strontium nickel phosphide SrNi₂P₂ [I4/mmm] | SevenNet-l3i5 (machine-learned potential) (remark: without LO-TO splitting) | top zone-centre optical mode: 328 cm⁻¹
wolframite-type magnesium molybdate | AM05 (remark: doubtful: it includes the strain energy of another functional's geometry) | heat of formation: -2.25 eV atom⁻¹ [expt.: MgMoO4 (C2/m): formation enthalpy = -1400 kJ/mol (298 K, Kubaschewski's thermochemical tables)]
ordered Mn₂Ga₀.₅In₀.₅ [Cmmm] | GGA-PBEsol | atomic volume: 12.5 Å^3/atom
Mn2CoPtNi2 [P4mm] | GGA-PBEsol | heat of formation: 0.03 eV atom⁻¹